{"formula": "stibnite (Sb₂S₃)", "case": "+2% uniaxial strain parallel to [001]", "xc": "LDA", "remark": "without LO-TO splitting", "highest Γ-point phonon frequency [cm-1]": 324}
{"formula": "CsAu2Cl2I", "sg": "P21/m", "xc": "r2SCAN", "remark": "without LO-TO splitting", "highest Γ-point phonon frequency [cm-1]": 220}
{"formula": "Cd6S3Se2Te", "sg": "P31m", "xc": "AM05+U", "hole effective mass m_h* harmonically averaged over directions [m₀]": 0.219}
{"formula": "Nb₂Hf₂CN₃", "sg": "P4/mmm, #123", "xc": "SevenNet-0 (machine-learned potential)", "lowest ω_opt(Γ) (< 0 if imaginary) [cm-1]": -89.19}
{"formula": "Pd₈VTi", "sg": "P4/m, #83", "xc": "MACE-MPA-0 (machine-learned potential)", "G_VRH [GPa]": 57.14, "Hill-averaged Young's modulus [GPa]": 153.7, "ω_max(Γ) of the simulation cell [cm-1]": 195.5, "TiPd₄–VPd₄ mixing energy (I4/m endmembers as reference) [meV per atom]": -0.834, "VRH Poisson's ratio": 0.345, "longitudinal sound speed in the polycrystalline material [km s⁻¹]": 4.808}
{"formula": "Ga₃K₄BC₄", "sg": "Imm2, #44", "xc": "PBEsol", "remark": "doubtful: the cell and its end members may not have kept one structure", "KBC–KGaC mixing energy (P63/mmc endmembers as reference) [meV per atom]": 112.2}
{"formula": "Sr2In2O2Te3", "sg": "C2/m", "xc": "r2SCAN", "average electron effective mass [m₀]": 0.98}
{"formula": "InPt₃", "sg": "P6₃/mmc, #194", "xc": "MS-PBEl", "DOS within ~0.2 eV of E_F [states/eV per atom]": 0.825}
{"formula": "Li₃H₂F", "sg": "P-3m1, #164", "xc": "PET-MAD-S 1.6 (machine-learned potential)", "remark": "without LO-TO splitting", "highest Γ-point phonon frequency [cm-1]": 1115}
{"formula": "AlInCaS₄", "sg": "Cmcm, #63", "xc": "r2SCAN", "remark": "doubtful", "hole effective mass m_h* harmonically averaged over directions [m₀]": 1.407}
{"formula": "Al₂Se₃", "sg": "I4₁md, #109", "xc": "LDA", "E_f [eV/atom]": -0.83, "measured": "Al2Se3 (monoclinic, Cc): formation enthalpy -566.9 kJ/mol (298.15 K)"}
{"formula": "CuF₃", "sg": "C2/m, #12", "xc": "r2SCAN+rVV10", "maximum spin magnetic moment on a single atom [Bohr magnetons]": 1.129}
{"formula": "CdSiP₂", "sg": "I-42d, #122", "case": "under biaxial strain of -1% in the (100) plane", "xc": "HSE06", "theoretical electronic band gap [eV]": 1.93, "measured": "unstrained CdSiP2 (chalcopyrite, I-42d): band gap 2.1 eV (300 K)"}
{"formula": "InRbSe", "sg": "Cmcm, #63", "xc": "HISS", "theoretical minimum direct energy gap [eV]": 0.640, "hole effective mass m_h* harmonically averaged over directions [m₀]": 0.126}
{"formula": "Cs2TeCl2Br4", "sg": "I4/mmm", "xc": "HSE06", "remark": "without LO-TO splitting", "highest Γ-point phonon frequency [cm-1]": 259}
{"formula": "WRu3AlGa", "sg": "I4/mmm", "xc": "r2SCAN", "DOS within ~0.4 eV of E_F [states/eV per atom]": 0.505, "ω_max(Γ) of the simulation cell [cm-1]": 327.0}
{"formula": "3R-CuLaO₂", "case": "+1% uniaxial strain parallel to [11-20]", "xc": "PBEsol", "remark": "without LO-TO splitting", "highest Γ-point phonon frequency [cm-1]": 647, "measured": "unstrained CuLaO2 (3-layer polytype, R-3m): highest zone-centre phonon 652 cm⁻¹ (powder, Raman)"}
{"formula": "La₃C₂", "sg": "P-3m1, #164", "xc": "PBEsol", "V/N [Å³/atom]": 24.4}
{"formula": "Co2CuSi2", "sg": "P4/mbm", "xc": "LDA", "remark": "doubtful: it includes the strain energy of another functional's geometry", "E_f [eV/atom]": -0.50}
{"formula": "HgSiAsH", "sg": "P3m1", "xc": "rev-vdW-DF2", "bulk modulus [GPa]": 19}
{"formula": "BaSr3O4", "sg": "Pm-3m", "case": "at 6 GPa", "xc": "r2SCAN", "V/N [Å³/atom]": 17.3}
{"formula": "Pb₃La₆O₂", "sg": "I4/mmm, #139", "xc": "PBEsol", "C33 [GPa]": 114.5, "C44 [GPa]": 26.48, "VRH Poisson's ratio": 0.293, "longitudinal sound speed in the polycrystalline material [km s⁻¹]": 3.583, "polycrystalline shear wave velocity [km s⁻¹]": 1.938, "Debye temperature from elastic constants [K]": 210.6}
{"formula": "Ba₄SbCl₅", "sg": "Immm, #71", "xc": "r2SCAN+D3(BJ)-ATM", "low-frequency dielectric constant": 8.8}
{"formula": "Ga₂AgCo₂", "sg": "P-3m1, #164", "xc": "HSE06", "remark": "doubtful", "lowest ω_opt(Γ) (< 0 if imaginary) [cm-1]": 79.29}